DFT results

DFT (PBEsol) run on Cs4CdC16 (space group P-3m1, No. 164) finished: magnetic moment per atom = 0.00 Bohr magnetons per atom
DFT (PBEsol) run on Sc7P3 (space group P63mc, No. 186) finished: formation energy from the elements = -1.02 eV/atom
r2SCAN meta-GGA run on RaB2C2 (space group I4/mcm, No. 140) finished: ε∞ = 13.93, frequency of the lowest-lying optic mode at the zone centre = 48 cm⁻¹, highest optical phonon frequency for q → 0 including the nonanalytic term = 1207 cm⁻¹
r2SCAN meta-GGA run on Y2MgGe2 (space group P4/mbm, No. 127) finished: volume = 22.3 Å³ per atom
r2SCAN meta-GGA run on CaCr2B6 (space group Immm, No. 71) finished: magnetic moment per atom = 0.00 Bohr magnetons per atom
HSE06, of the electrons alone, at long wavelengths run on Nb2O5 (space group P2, No. 3) finished: refractive index n = 2.221, birefringence = 0.115 [observed: Nb2O5 (B, C2/c): refractive index 2.64 (at 632.8 nm)]
phonons alone in PBEsol, at 300 K run on rock-salt LaTe (space group Fm-3m, No. 225) finished: electron mean free path λ (300 K) = 6.1 nm
r2SCAN meta-GGA run on LiVO3 (space group R3c, No. 161) finished: volume = 9.4 Å³ per atom
r²SCAN, of the electrons alone, at long wavelengths run on behierite (TaBO4) finished: birefringence = 0.002, refractive index n = 2.185
HSE06 hybrid DFT run on (H3O)GeCl3 (space group R3) finished: calculated band gap = 4.92 eV
r2SCAN meta-GGA run on Mg4CdIn (space group Amm2) finished: formation energy from the elements = -0.09 eV/atom
r2SCAN meta-GGA run on CaMgSn (space group Pnma, No. 62) (remark: only rough, in a semimetal) finished: ratio of the second-largest to the largest principal plasma energy = 0.95
HSE06 hybrid DFT run on AsOCl (space group P21, No. 4) finished: calculated smallest direct gap = 3.93 eV
r2SCAN meta-GGA run on LiIn2SbS2 (space group I-4m2) finished: volume = 26.5 Å³ per atom
r2SCAN meta-GGA run on Li4Cd5V8O27 (space group P3, No. 143) finished: volumetric mass density = 4.97 g/cc, energy above the convex hull of competing phases = 147 meV/atom, atomisation energy per atom = 5.02 eV/atom
r2SCAN meta-GGA run on SrCd2Si2 (space group I4/mmm) finished: volume = 22.5 Å³ per atom
r²SCAN, from the optical spectrum run on Pd3IrTe4 (space group P-3m1, No. 164), wavelength: 633, thickness: 10 finished: intraband plasma frequency = 4.45 eV
r2SCAN meta-GGA run on Na3Li2ReO6 (space group C2/m, No. 12) finished: formation energy from the elements = -1.99 eV/atom
r²SCAN+rVV10 run on BaMgBiCl (space group P4/nmm, No. 129) finished: magnetic moment per atom = 0.00 Bohr magnetons per atom
r²SCAN, Reuss's bound at 300 K run on Na24BeTe7F12 (space group Amm2) finished: bulk modulus in the Reuss approximation at T = 300 K from the r2SCAN meta-GGA = 30.4 GPa
r2SCAN meta-GGA run on Sc2CF2 (space group P-3m1, No. 164) finished: formation energy from the elements = -2.70 eV/atom
r²SCAN, of the electrons alone run on NiGe2Se4 (space group P2/m, No. 10) finished: birefringence = 0.707, refractive index n = 3.041
r2SCAN meta-GGA run on β-Na2S2 (space group P63/mmc) (remark: without LO-TO splitting) finished: highest-frequency Γ mode without LO–TO splitting = 450 cm⁻¹ [observed: highest zone-centre phonon 450 cm⁻¹ (powder, Raman)]
r²SCAN+rVV10 run on NaHgSb (space group P63/mmc, No. 194) finished: volumetric mass density = 6.77 g/cc, energy above the convex hull of competing phases = 57 meV/atom, atomisation energy per atom = 1.84 eV/atom, electronic density of states at the Fermi level N(EF) = 0.038 per eV per atom